With HSE06 hybrid DFT, we obtain for HfS (space group No. 109) (biaxially strained by -1% in the (001) plane) a volume of 16.8 Å³/atom.

Calculations on Mg5In (space group R32) with r2SCAN meta-GGA yield a resistivity times mean free path, ρλ (along c) of 10.88 10⁻¹⁶ Ω m².

Calculations on ScHfAu$_{2}$ (space group No. 225) with DFT (PBEsol) yield a lowest optical phonon at the zone centre (negative if imaginary) of 46.17 cm⁻¹.

With WC, we obtain for Ba$_{3}$Zn (space group No. 123) a volume of 40.0 Å³/atom.

Calculations on GaAl4As5 (space group I-4) with MN15-L yield a hole mass (harmonic mean over directions) of 0.289 m_e.

With DFT (PBEsol), we obtain for LiNa$_{2}$CuO$_{2}$ (space group No. 139) a volume of 13.9 Å³/atom.

Calculations on In$_{3}$Al$_{2}$P$_{3}$As$_{2}$ (space group No. 44) with MS2 (remark: doubtful: it includes the strain energy of another functional's geometry) yield an energy of formation of -0.39 eV/atom.

With DFT (PBEsol), we obtain for MgHg2Te3 (space group I-4m2) an elastic constant C44 of 17.76 GPa, a Poisson's ratio (Hill average) of 0.353, a longitudinal speed of sound in a polycrystal of 2.946 km/s, a transverse speed of sound in a polycrystal of 1.406 km/s and an elastic Debye temperature of 145.2 K.

With DFT-LDA, we obtain for D019 Fe$_{3}$Sn a net moment of 1.66 μB/atom. In experiments on it, the saturation moment per atom is 1.7 μB (single crystal, 2 K, SQUID magnetometry).

Calculations on TiCu4 (space group I4/m) with DFT (PBEsol) yield an elastic constant C33 of 193.8 GPa, an elastic constant C44 of 97.03 GPa, a Drude plasma energy (mean over directions) of 3.178 eV, a Drude plasma energy (in the basal plane) of 2.774 eV, a Drude plasma energy (along c) of 3.862 eV and a resistivity times mean free path, ρλ (mean over directions) of 19.46 10⁻¹⁶ Ω m².

Calculations on Y$_{3}$ScO (space group No. 221) with r2SCAN meta-GGA yield a phonon-limited resistivity at 300 K of 78.1 μΩ cm.

With HSE06 hybrid DFT, we obtain for Cu$_{2}$InAlS$_{4}$ (space group No. 121) (-3% [001] uniaxial strain) a theoretical smallest direct gap of 1.750 eV, an energy relative to the unstrained cell of 2.998 meV/atom and a uniaxial stress, positive in tension of -1.562 GPa.

With HSE06 hybrid DFT, we obtain for NbTiN$_{2}$ (space group No. 26) a theoretical band gap of 0.00 eV.

With PET-OMAD-S (machine-learned potential), we obtain for Ga2S2Te (space group I41md) (-3% uniaxial strain along [100]) a volume of 24.8 Å³/atom.

Calculations on Mg$_{2}$Pt$_{4}$Pd$_{2}$B (space group No. 139) with PET-OMAD-S (machine-learned potential) yield a shear modulus (Hill average) of 57.90 GPa, a Young's modulus (Hill average) of 156.0 GPa, an elastic constant C11 of 270.4 GPa, an elastic constant C12 of 138.9 GPa, an elastic constant C13 of 118.7 GPa and an elastic constant C33 of 244.6 GPa.

Calculations on La2Ag2Al (space group Immm) with r2SCAN meta-GGA yield an energy of formation of -0.34 eV/atom.

With DFT (PBEsol), we obtain for face-centered cubic Ru a highest zone-centre vibration of the computed cell of 155.8 cm⁻¹, a Poisson's ratio (Hill average) of 0.259, a longitudinal speed of sound in a polycrystal of 6.962 km/s, a transverse speed of sound in a polycrystal of 3.973 km/s and an elastic Debye temperature of 553.9 K. Experimentally, Ru (A3, P63/mmc) has a Debye temperature of 580 K. Experimentally, Ru (hcp, P63/mmc) has a Poisson's ratio of 0.25 (298 K, annealed), a longitudinal speed of sound of 6530 m/s, or 6.53 km/s (293 K) and a transverse speed of sound of 3740 m/s.

Calculations on ZrNbAl4 (space group F-43m) with DFT (PBEsol) yield a volume of 16.4 Å³/atom.

Calculations on In2Ga3P3TeSe2 (space group Pmm2) with HSE06 hybrid DFT (remark: doubtful) yield a theoretical band gap of 0.37 eV.

Calculations on VSeTe (space group No. 12) with BEEF-vdW (remark: doubtful) yield a volume of 24.8 Å³/atom.

Calculations on In$_{4}$N$_{2}$PAs (space group No. 82) (under biaxial strain of +3% in the (001) plane, other dimensions fixed) with DFT (PBEsol) (remark: without LO-TO splitting) yield a top optical phonon of 453 cm-1.

Calculations on Cd$_{2}$Zn$_{3}$S$_{2}$Se$_{3}$ (space group No. 160) (biaxially strained by +1% in the (11$\bar{2}$0) plane) with PET-OMAD-S (machine-learned potential) yield a lowest optical phonon at the zone centre (negative if imaginary) of 30.74 cm⁻¹.

With HSE06 hybrid DFT, we obtain for Ca$_{3}$SbBrCl$_{2}$ (space group No. 123) a volume of 31.3 Å³/atom.

Calculations on B$_{4}$PAs$_{2}$Sb (space group No. 160) (biaxially strained by +0.5% in the (11$\bar{2}$0) plane) with SevenNet-l3i5 (machine-learned potential) yield a lowest optical phonon at the zone centre (negative if imaginary) of 79.35 cm⁻¹.

Calculations on Pt$_{5}$AgSi (space group No. 123) with MS-PBEl yield an energy of formation of -0.27 eV/atom.

With PBEsol+DMFT, we obtain for TaV$_{2}$N$_{3}$ (space group No. 123) a largest lasting moment of a d shell in the paramagnet of 0.251 μB, a largest instantaneous moment of a d shell of 1.707 μB and a mass enhancement of the quasiparticles of 1.248.

With M05-2X, we obtain for Sb$_{3}$ScSe$_{2}$S$_{2}$Te$_{2}$ (space group No. 8) a theoretical smallest direct gap of 3.028 eV.

Calculations on Sn$_{2}$Pb$_{2}$S$_{2}$TeSe (space group No. 6) with rVV10 yield a volume of 30.0 Å³/atom.

Calculations on Ag2Al5 (space group C2/m) (on the lattice of Co2Al5) with rMS-RPBEl yield a density of states within about 0.2 eV of the Fermi level of 0.303 states/eV per atom.

Calculations on BaLa$_{2}$O$_{4}$ (space group No. 63) with HSE06 hybrid DFT yield an energy of formation of -3.22 eV/atom.

Calculations on Sn$_{2}$Si$_{2}$Ge$_{3}$C (space group No. 35) with PET-MAD-S 1.6 (machine-learned potential) yield an energy of formation of 0.31 eV/atom.

With r2SCAN meta-GGA, we obtain for TiHfCr$_{4}$ (space group No. 216) a density of states within about 0.2 eV of the Fermi level of 0.506 states/eV per atom.